DFT results

As measured, MgO (Fm-3m) has an electron affinity of 0.85 eV.
Task: estimate the DFT-HSE06 result for a (112̄0)-oriented wurtzite magnesium oxide surface [P6₃mc, No. 186] (film 8.3 angstroms in thickness).
Answer: E_vac − E_CBM 2.10 eV

Task: estimate the optB88-vdW result for a (001)-oriented monoclinic NiNbO₄ surface [P2/c, No. 13] (film 5.0 angstroms in thickness) (remark: doubtful: it includes the strain energy of another functional's geometry).
Answer: specific surface energy 1.26 J m⁻²

Q: What does B3LYP give for trigonal GdSc₂InO₆ [P3̄m1, No. 164]?
A: The max. atomic spin moment ms is 6.793 μB.

Task: estimate the DFT-r2SCAN result for O replacing N in trigonal Al₃NP₂ [P3m1, No. 156] (site fraction 1/4).
Answer: unit cell dimension a 3.758 angstrom, unit cell dimension c 8.783 angstrom, average nearest-neighbor distance at the doped site 1.735 angstrom and change in average atomic volume 6.628 %

Task: estimate the PBEsol+D3(BJ) result for orthorhombic Cs₂Pb₂Cl₅F [Amm2, No. 38].
Answer: hole eff. mass (directional harmonic avg.) 0.288 m0

Task: estimate the MACE-MPA-0 (machine-learned potential) result for monoclinic Ca₈SCl₁₅ [Cm, No. 8] (intermediate pair) (remark: doubtful: it includes the strain energy of another functional's geometry).
Answer: pair binding energy (negative = bound) -0.903 eV

Task: estimate the DFT (LDA) result for the (010) surface of KYC4 [C2/m] (3.9 Å film).
Answer: E_vac − E_CBM 3.18 eV

Task: estimate the DFT-PBEsol result for Zn replacing Co in skutterudite cobalt triphosphide (12.5% Zn substitution).
Answer: DOS near EF (about ±0.4 eV) 0.171 states/eV per atom

As measured, SnSe (orthorhombic (GeS-type, Pnma)) has an electron affinity of 4.03 eV ((100) face, photoemission plus optical absorption).
Task: estimate the DFT-PBE result for the (001) surface of rock-salt SnSe [Fm-3m] (9.0 Å film).
Answer: E_vac − E_CBM 3.85 eV

When bulk SiC (cubic, F-43m) is measured, the smallest direct gap is 6.0 eV (300 K).
Task: estimate the DFT-HSE06 result for a sheet of hexagonal silicon carbide [P6̄m2, No. 187] (1-layer-thick film).
Answer: calculated Eg^dir 3.416 eV

Task: estimate the vdW-DF-cx result for a sheet of MoSTe [P-3m1] (1 layer) (remark: doubtful).
Answer: E_vac − E_CBM 3.32 eV

Experimentally, Bi (A7, R-3m) has a work function of 4.36 eV (photoelectric).
Task: estimate the PBEsol+SOC result for a (0001)-oriented rhombohedral bismuth surface (film 15.5 angstroms in thickness).
Answer: E_vac − EF 3.91 eV

Task: estimate the GFN1-xTB (tight binding) result for rhombohedral Si₄GeSn₃ [R3m, No. 160].
Answer: bulk modulus B0 64 GPa

Task: estimate the DFT-PBEsol result for a neutral Rb vacancy in RbAuSe [Cmcm] (under +1.5% of biaxial strain in the (001) plane, 24-atom cell) (remark: doubtful: the moment doesn't fit the electron count, so bands are partly filled on this k-mesh).
Answer: net magnetic moment of the simulation cell (spin only) 0.776 μB and max. atomic spin moment ms 0.056 μB

Q: What does MACE-MPA-0 (machine-learned potential) give for the (010) surface of Ni2SiGe [Pmc21] (5.6 Å film)?
A: The specific surface energy is 1.85 J m⁻².

Q: What does PBE+D3 give for a (010)-oriented orthorhombic Al₃AsSb₂ surface [Imm2, No. 44] (film 6.4 angstroms in thickness) (remark: doubtful: it includes the strain energy of another functional's geometry)?
A: The specific surface energy is 0.76 J m⁻².